TaW3S6Te2 in P3m1, #156 | PBE+D3(BJ) | calculated band gap: 0.00 eV
2H-SiC in P63mc, -1.2% uniaxial strain along [1-100] | DFT-PBEsol | lowest zone-center optical phonon frequency (negative if imaginary): 251.9 1/cm | mean electronic dielectric constant ε_∞: 7.143 [experiment: unstrained SiC (P63mc): electronic permittivity = 6.51 (in the basal plane, long-wavelength limit of Cauchy fit to measured indices)]
BaAl2B2O7 in R32, #155, -1.5% biaxial strain parallel to (0001) | CHGNet 0.3.0 (machine-learned potential) | E_strain: 1.671 meV/atom | average in-plane normal stress (+ tensile, − compressive): -1.144 GPa
LaIn6 intermetallic in P4/nbm, #125, [100] axis strained uniaxially by +3% | WC | calculated band gap: 0.00 eV
TaNb3C2N2 in R-3m, #166, -0.8% biaxial strain parallel to (0001) | MACE-MPA-0 (machine-learned potential) | E_strain: 1.704 meV/atom | average in-plane normal stress (+ tensile, − compressive): -3.011 GPa
cubic indium(III) nitride, [110] axis strained uniaxially by +3% | DFT-PBEsol | crystallographic density D_x: 6.827 g/cc | average nearest-neighbor distance: 2.163 angstrom | shortest In nearest-neighbour distance: 2.163 angstrom | distance from In to its farthest first-shell neighbor: 2.173 angstrom | average strain perpendicular to the loading direction: -0.998 % [experiment: unstrained InN (cubic, F-43m): density = 6.97 g/cm³ (X-ray)]
Ti3S2Se4 in P-3m1, #164 | LDA (VWN) | DOS within ~0.2 eV of E_F: 0.309 states/eV per atom
indium gallium phosphide In3GaP4 in P-43m, #215, [111] axis strained uniaxially by -3% | PBE0@PBE | calculated band gap: 2.21 eV [experiment: In0.75Ga0.25P (P63mc): band gap = 1.6 eV (nanostructure, 10 K, photoluminescence assigned to band-to-band emission)]